DFT results

formula & symmetry & case & method & remark & result & experiment \\
\hline
ThOs2P2 & I4/mmm & - & r²SCAN+rVV10 & - & E$_f$ -0.81 eV atom⁻¹ & - \\
TiNi5Pb2 & I4/mmm & (001) surface & r²SCAN & on (001), next to Pb & energy barrier for dissociating gaseous H$_2$S on the surface (r²SCAN) 1.14 eV; kinetic barrier to dissociation of surface-bound H$_2$S with the r2SCAN meta-GGA 1.27 eV; r2SCAN transition-state energy for H$_2$S dissociation 1.14 eV; E$_{ads}$(dissociated H$_2$S, adjacent fragments, r2SCAN) 1.02 eV & - \\
Ti$_2$MnFe & Fm$\bar{3}$m & spin polarisation off & r²SCAN & - & modulus of rigidity 87.6 GPa; elastic modulus 229 GPa & - \\
La3Ni4Sm & #156 & interstitial hydrogen atom & r²SCAN & 4f moments left out & binding energy of a single interstitial H atom 0.98 eV; lattice volume expansion due to a single hydrogen interstitial 1.1 Å3; change in total cell magnetisation on addition of one hydrogen atom -0.27 μB & - \\
MnFeB & Fmmm & (031) slab & r²SCAN & - & E$_{surf}$ 2.57 J m-2 & - \\
TlNbO$_3$ (thallium niobate) & P4mm & - & r²SCAN+rVV10 & - & total magnetic moment per atom 0.00 Bohr magnetons per atom & - \\
Ag$_2$Au$_3$Sc$_5$O$_{10}$ & Cmcm & - & r²SCAN & - & calculated electronic band gap 2.40 eV & - \\
CsLi$_3$MgTe$_3$ & Cmme & substitutional Sb impurity at the Te site & the study of a defect (r²SCAN+rVV10, against HSE06's band edges) & - & mid-gap defect formation energy in the most favourable chemical-potential limit 0.17 eV & - \\
Cr$_2$SnF$_7$ & P2 & - & r²SCAN & - & modulus of rigidity 23 GPa; elastic modulus 55 GPa & - \\
Mg2SeS & Pnma & - & SCAN & - & total magnetic moment per atom 0.00 Bohr magnetons per atom & - \\
SiC (silicon carbide) & P$\bar{6}$m2 & - & HSE06 & - & atomic volume 10.4 Å^3/atom & SiC (R3m): volume 10.35 Å³/atom (diffraction) \\
Na$_2$AgAl$_{13}$Te$_{20}$ & P1 & - & r²SCAN & - & r2SCAN-calculated ε$_{inf}$ 6.67 & - \\